Simulation summary

- Cr2I2ClBr3, free-standing 2D crystal: LDA (remark: doubtful: the cell and its end members may not have kept one structure) energy of mixing from Cr2Cl3Br3 and Cr2I3Br3 as such sheets -0.273 meV/atom
- orthorhombic PtSi(001) (space group Pnma, No. 62), 11.9 Å thin film: PBE work function 4.63 eV; vs expt.: PtSi (Pnma): work function = 4.97 eV
- Nd2SbO2 (space group I4/mmm, No. 139): WC net moment 1.22 μB/atom
- L10 NiFe (space group P4/mmm), (101) surface, 12.3 Å film: PBE net moment 1.67 μB/atom
- Mg4I7Br (space group P3m1, No. 156): PBE+D3(BJ) energy of formation -1.41 eV/atom
- FeB-type TiSi: WC density of states at the Fermi level 0.257 states/eV per atom
- InAl2AsSb2(11-20) (space group P3m1, No. 156), 6.6 Å thin film: PBE electron affinity 4.68 eV
- Sb, (11-20) film, about 9 Å thick, with Sn for the outermost Sb: PBE density of states within about 0.2 eV of the Fermi level 0.527 states/eV per atom
- wurtzite GaN: r2SCAN volume 11.4 Å³/atom; vs expt.: volume = 11.52 Å³/atom (diffraction)
- CaZn2As2(10-11) (space group P-3m1, No. 164), 9.7 Å thin film: PW91 ionization energy 4.70 eV
- InAlGa2P4(010) (space group Cm, No. 8), 9.9 Å thin film: PBE+D3(BJ) electron affinity 3.93 eV
- hexagonal WO3 (space group P6/mmm, No. 191), niobium-for-tungsten substitution (Nb_W), 11.1% Nb doping: r2SCAN lattice constant a 7.437 Å, lattice constant c 3.824 Å, mean distance from the doped site to its 6 nearest neighbours 1.960 Å, change in volume per atom 1.043 %